First-principles data

| Compound | Space group | Case | Method | Result | experiment |
|---|---|---|---|---|---|
| K2HgGeSe4 | No. 121 | - | DFT (r2SCAN) | theoretical band gap E_g 1.84 eV | - |
| MnRuO4 | No. 14 | - | r2SCAN+U | μ_0M 0.00 T | - |
| Cs2PtAs2 | No. 63 | - | DFT (r2SCAN) | formation enthalpy -0.43 eV atom⁻¹ | - |
| Tl4Sb2Te5 | R-3m | - | r2SCAN+rVV10 | ρ 7.65 g cm⁻³; cohesion energy 2.73 eV atom⁻¹; N(E_F) 0.026 per eV per atom | - |
| WMn2FeCo4 | P4/mmm | - | DFT (r2SCAN) | largest site-resolved magnetic moment 3.46 μ_B; μ_0M 1.88 T; Fermi-level spin polarization magnitude 77 %; ferromagnetic stabilization energy relative to the lowest competing magnetic order 65 meV per magnetic atom | - |
| MgRh6P4 | No. 187 | - | DFT (PBE) | net spin moment 0.00 μ_B/atom | - |
| CeCo3B2 | No. 191 | no spin | DFT (r2SCAN) | mean atomic volume 10.8 Å3/atom | CeCo3B2 (P6/mmm): volume = 11.23 Å³/atom (diffraction) |
| LuInO3 | No. 148 | - | hybrid DFT (HSE06) | theoretical smallest valence-to-conduction band separation at the same k-point 4.60 eV; ρ 8.49 g cm⁻³; decomposition energy (negative if stable) 38 meV per atom | LuInO3 (P63cm): density = 8.3 g/cm³ |
| VWNi4 | No. 47 | - | DFT (r2SCAN) | formation enthalpy -0.12 eV atom⁻¹ | - |
| CaYO2(NO2) | No. 35 | - | hybrid DFT (HSE06) | theoretical smallest valence-to-conduction band separation at the same k-point 3.61 eV; ρ 3.29 g cm⁻³ | - |
| matlockite-type strontium fluorobromide | No. 129 | - | DFT (PBE) | formation enthalpy -3.07 eV atom⁻¹ | - |
| iron monoboride | No. 63 | - | DFT (r2SCAN) | formation enthalpy -0.27 eV atom⁻¹ | FeB (orthorhombic, Pnma): formation enthalpy = -72.8 kJ/mol (298 K) |
| LuSBr | No. 14 | - | DFT (r2SCAN) | mean atomic volume 24.7 Å3/atom | - |
| Sc2MgGe2 | P4/mbm | - | DFT (r2SCAN) | ρ 4.47 g cm⁻³; decomposition energy (negative if stable) -17 meV per atom; cohesion energy 4.27 eV atom⁻¹; N(E_F) 0.28 per eV per atom | - |
| aluminium fluoride | No. 136 | - | DFT (PBEsol) | formation enthalpy -3.51 eV atom⁻¹ | AlF3 (R-3c): formation enthalpy = -3.9136 eV/atom (single crystal, 298.15 K, fluorine combustion calorimetry) |
| SrBiO2I | No. 63 | - | hybrid DFT (HSE06) | theoretical band gap E_g 3.82 eV | - |